Calculated properties

When Ag2HfWO6 [R-3] is calculated with DFT (PBEsol), the ΘD (elastic) is 391.1 K.
We ran hybrid DFT (HSE06) on InPd6Sb [No. 187] (remark: doubtful: it includes the strain energy of another functional's geometry) and found that its heat of formation is -0.61 eV atom⁻¹.
When SnAlTi2 [No. 119] is calculated with DFT (r2SCAN), the lowest zone-centre optic mode frequency (negative when imaginary) is 146.2 cm^-1, the e-ph resistivity at 300 K (I ∥ ab) is 26.33 micro-ohm cm, the c-axis electron-phonon resistivity at 300 K is 26.66 micro-ohm cm, the electron-phonon interaction constant lambda is 0.295 and the average distance an electron travels between collisions at 300 K is 5.972 nm.
We ran hybrid DFT (HSE06) on CuCa2O3 [No. 71] (-1% uniaxial strain along [100]) and found that its calculated band-gap energy is 0.00 eV. When unstrained CuCa2O3 (Immm) is measured, the band gap is 1.7 eV (electron spectroscopy).
We ran PET-OMat-S (machine-learned potential) on AuCoBa2N [No. 123] (at 1.5 GPa) (remark: without LO-TO splitting) and found that its top zone-centre optical mode is 745 cm^-1.
When GaCu2ScO4 [No. 164] (+0.75% biaxial strain in the (0001) plane) is calculated with DFT (r2SCAN), the lattice strain Δd/d0 of the (0001) planes is -0.365 %.
When SnPbSSe [No. 160] (+1.6% uniaxial strain along [1-100]) is calculated with B1WC, the calculated band-gap energy is 0.57 eV.
When GaIn3P4 [No. 6] is calculated with DFT (PBEsol), the lowest zone-centre optic mode frequency (negative when imaginary) is 50.88 cm^-1.
We ran DFT (LDA) on Mg3Te2S [No. 9] (+1.5% biaxial strain in the (001) plane, other dimensions held) and found that its E(ε) − E(0) is 4.023 meV atom⁻¹ and its direction-averaged in-plane stress σip (positive for tension) is 1.483 GPa.
When Sn3SeS5 [No. 156] (+1.5% biaxial strain in the (0001) plane) is calculated with HSE06+D3(BJ), the calculated band-gap energy is 1.76 eV.
When Zn3Pt2Sc [No. 191] (+1% biaxial strain in the (0001) plane) is calculated with DFT (r2SCAN), the DOS within ~0.2 eV of EF is 0.535 states/eV per atom, the E(ε) − E(0) is 2.330 meV atom⁻¹ and the direction-averaged in-plane stress σip (positive for tension) is 2.206 GPa.
When NiV4 [No. 69] is calculated with PBEsol+DMFT, the largest persistent d-electron local moment in the paramagnet is 0.406 μ_B, the maximum equal-time d-shell moment is 1.968 μ_B and the quasiparticle mass enhancement is 1.386.
When AgNaF2 [No. 11] (+1% uniaxial strain along [100]) is calculated with G0W0+BSE, the lowest direct exciton binding energy is 1.326 eV, the excitation energy of the lowest-lying bright excitonic state is 3.178 eV and the 589 nm refractive index with excitonic contributions included is 1.659.
We ran r²SCAN+D3(BJ) on Ca2VO3 [Immm] (+1.6% uniaxial strain along [010], other dimensions held) and found that its net spin moment is 0.00 μ_B/atom.
We ran DFT (PBEsol) on stannite SnCdCu2Te4 (-0.8% uniaxial strain along [001]) and found that its E(ε) − E(0) is 0.206 meV atom⁻¹ and its tension-positive uniaxial stress is -0.277 GPa.
We ran PET-MAD-S 1.6 (machine-learned potential) on In5P2AsSb2 [I-4m2] and found that its lowest zone-centre optic mode frequency (negative when imaginary) is 36.39 cm^-1.
When ScLu3Se3O4 [No. 38] is calculated with DFT (r2SCAN) (remark: doubtful: the k-mesh, or the interpolation on it, may be too coarse), the average electron effective mass is 0.09 m0.
We ran DD-PBE0 on Ca3Se2Te [P-3m1] (at 2 GPa) and found that its calculated smallest valence-to-conduction band gap at the same k-point is 3.264 eV.
We ran hybrid DFT (HSE06) on GaTaHfC [No. 164] and found that its DOS within ~0.2 eV of EF is 0.237 states/eV per atom, its isotropic shear modulus μ (Hill approximation) is 125.2 GPa, its Hill Young's modulus EH is 304.4 GPa, its elastic tensor component C11 is 346.5 GPa, its elastic tensor component C12 is 89.17 GPa and its elastic tensor component C13 is 108.1 GPa.
We ran LAK on CaScS2 [P4/mmm] and found that its heat of formation is -2.15 eV atom⁻¹.
We ran hybrid DFT (HSE06) on Pt4Ru [No. 87] and found that its heat of formation is 0.00 eV atom⁻¹.
We ran rVV10 on RbHI2 [No. 15] and found that its bulk elastic modulus is 10 GPa.
We ran hybrid DFT (HSE06) on Lu2RuNi3 [R-3m] and found that its DOS within ~0.2 eV of EF is 0.691 states/eV per atom, its isotropic shear modulus μ (Hill approximation) is 41.48 GPa, its Hill Young's modulus EH is 113.6 GPa, its elastic tensor component C11 is 210.7 GPa, its elastic tensor component C12 is 116.7 GPa and its elastic tensor component C13 is 114.5 GPa.
When Pd3Co [No. 123] is calculated with DFT (r2SCAN), the lowest zone-centre optic mode frequency (negative when imaginary) is 98.40 cm^-1.